First-principles data

| crystal | space group | system | functional | atomic volume [Å³/atom] | experiment |
|---|---|---|---|---|---|
| Ir3Ca2As4 | P4mm, No. 99 | uniaxial strain ∥ [001]: +1.5% | PET-MAD-S 1.6 (machine-learned potential) | 19.2 | - |
| B20 SnRh | - | - | DFT-PBEsol | 16.9 | volume = 16.92 Å³/atom (diffraction) |
| SnTiAgS4 | Imma, No. 74 | uniaxial strain ∥ [001]: -2% | DFT-PBEsol | 20.6 | - |
| CdMgRb2F6 | Fm-3m, No. 225 | (001)-plane biaxial strain: +2% | SevenNet-l3i5+D3(BJ) (machine-learned potential) | 16.0 | - |
| PbHgSe | P4/nmm, No. 129 | - | WC | 27.4 | - |
| GaZnY | P-6m2, No. 187 | - | DFT-PBEsol | 19.4 | - |
| GaCo9Sc2 | P4/mmm, No. 123 | - | DFT-PBEsol | 11.9 | - |
| CuLaMg2Ba | P4/mmm, No. 123 | - | AM05 | 29.7 | - |
| BeLi2SiTe4 | C2, No. 5 | - | DFT (r2SCAN) | 27.5 | - |
| C12H4Br4O2 | P21/c | at 6 GPa | HSE06+D3(BJ) | 11.6 | C12H4Br4O2 (P21/c) at ambient pressure: volume = 14.55 Å³/atom (100 K, diffraction) |
| LaOs2Ge2 | I4/mmm | - | DFT-PBEsol | 18.4 | - |
| Zn5MnZrHf5 | Imm2, No. 44 | - | SevenNet-0 (machine-learned potential) | 17.8 | - |
| orthorhombic tridymite (SiO2) | C2221, No. 20 | uniaxial strain ∥ [100]: -1% | non-SCC DFTB (tight binding) | 13.7 | unstrained SiO2 (C2221): volume = 15.08 Å³/atom (diffraction) |
| Hg3S2Se | R3m, No. 160 | - | DFT (r2SCAN) | 27.2 | - |
| In2AuMg3 | P4/mmm, No. 123 | - | DFT (r2SCAN) | 20.9 | - |
| In5Ru4Fe | P4/mmm, No. 123 | P = 2.5 GPa | MS-PBEl | 16.2 | - |
| NiPd5Si3 | I-4m2 | -1% uniaxial strain along [100] | SevenNet-l3i5 (machine-learned potential) | 15.3 | - |
| AlCu6Ni | P4/mmm, No. 123 | - | MACE-MPA-0 (machine-learned potential) | 12.1 | - |
| PbCdSn4Se6 | P2/m | at 6 GPa | DFT (r2SCAN) | 24.6 | - |
| Pd4FeMn3 | P2/m, No. 10 | - | PET-OMat-S (machine-learned potential) | 14.8 | - |
| Ba2Fe13O22 | Cmce | - | r2SCAN+rVV10 | 11.0 | - |
| Ag3Te6BrCl2 | P1, No. 1 | - | DFT-PBEsol | 28.3 | - |
| beta-Cr2N | P-31m | at 4 GPa | DFT (r2SCAN) | 9.5 | Cr2N (P-31m) at ambient pressure: volume = 9.97 Å³/atom (diffraction) |
| clinocervantite (SbO2) | - | - | MACE-MPA-0 (machine-learned potential) | 13.8 | volume = 12.66 Å³/atom (diffraction) |